CsKRb2Mg4Bi4 [I4mm, No. 107]; hybrid DFT (HSE06); me* 0.09 m0
BaAg2HfSe3S [P1]; hybrid DFT (HSE06) (remark: doubtful: it includes the strain energy of another functional's geometry); formation energy per atom -1.19 eV/atom
InAl3NSb3 [R3m, No. 160]; DFT (PBEsol); lowest optical-branch frequency at the BZ center (negative for an imaginary mode) 33.54 cm⁻¹
Ti2WAl [P4/mmm, No. 123]; PET-OMAD-S (machine-learned potential); bulk modulus B0 138 GPa
CsCl-type CaPd [Pm-3m, No. 221]; DFT (r2SCAN); DOS within ~0.2 eV of EF 0.370 states/eV per atom
Cu5In [P-62m, No. 189]; hybrid DFT (HSE06); DOS within ~0.2 eV of EF 0.238 states/eV per atom
Ni2GeO6 [C2/m, No. 12], using the Pd2GeO6 cell parameters; ωB97X; calculated electronic band gap 6.60 eV
CaPdGaGe [R3m, No. 160]; SCAN+rVV10 (remark: doubtful: it includes the strain energy of another functional's geometry); formation energy per atom -0.68 eV/atom
B3P2Sb [P3m1, No. 156], (0001) biaxial strain, ε = +0.5%; DFT (PBEsol); lowest optical-branch frequency at the BZ center (negative for an imaginary mode) 122.4 cm⁻¹; direction-averaged lattice contribution to the thermal conductivity at 300 K 138.1 W/m·K; lattice contribution to the thermal conductivity normal to the c axis at 300 K 170.1 W/m·K; lattice contribution to the c-axis thermal conductivity at 300 K 74.09 W/m·K; isotopically pure lattice thermal conductivity κ_pure at 300 K, averaged over x, y and z 158.3 W/m·K
Ga5AlP4As2 [P3m1, No. 156], uniaxial strain ε = -1% along [11-20]; DFT (PBEsol) (remark: without LO-TO splitting); highest-frequency Γ mode without LO–TO splitting 456 cm⁻¹
ZrGe4SiN8 [R3m, No. 160]; mBJ; me* 0.28 m0
Sr2Ir3Rh [R-3m]; SG4; mean atomic volume 18.6 A^3/atom
SrSnCl6 [Fm-3m, No. 225]; DD-RSH-CAM; calculated electronic band gap 5.98 eV
CaZrPt2 [P4/mmm]; SevenNet-l3i5 (machine-learned potential); bulk modulus B0 103 GPa
CdGa4P4Se [R3m, No. 160], uniaxial strain ε = +1% along [0001]; DFT (PBEsol) (remark: doubtful); static relative permittivity 13.0
CaSe3 [Pc, No. 7]; DFT (r2SCAN) (remark: doubtful); static relative permittivity 14.3
BaCaIn2Al2Te8 [P422, No. 89]; DD-PBE0+SOC; calculated electronic band gap 1.31 eV
TaO2H [R3m, No. 160]; HSE06+D3; calculated lowest direct band-gap energy E_dir 5.156 eV
TiSi3C4 [R3m], at 16 GPa; GFN1-xTB (tight binding); mean atomic volume 10.5 A^3/atom
ordered Sn0.25Si0.75 [Pmmn, No. 59]; PET-OMat-S (machine-learned potential) (remark: without LO-TO splitting); highest-frequency Γ mode without LO–TO splitting 485 cm⁻¹
hexagonal VSi2; mBEEF; mean atomic volume 12.4 A^3/atom; vs measured: volume = 12.82 Å³/atom (diffraction)
A15 Ti3Pd; hybrid DFT (HSE06) (remark: doubtful: the average over energy may be far from the value at the Fermi level itself, and can even change the other way); DOS within ~0.2 eV of EF 0.849 states/eV per atom
AgCu5 [Cmmm, No. 65]; DFT (PBEsol) (remark: without LO-TO splitting); highest-frequency Γ mode without LO–TO splitting 239 cm⁻¹
HfGeO4 [Pmmm, No. 47]; DFT (PBEsol); lowest optical-branch frequency at the BZ center (negative for an imaginary mode) 61.66 cm⁻¹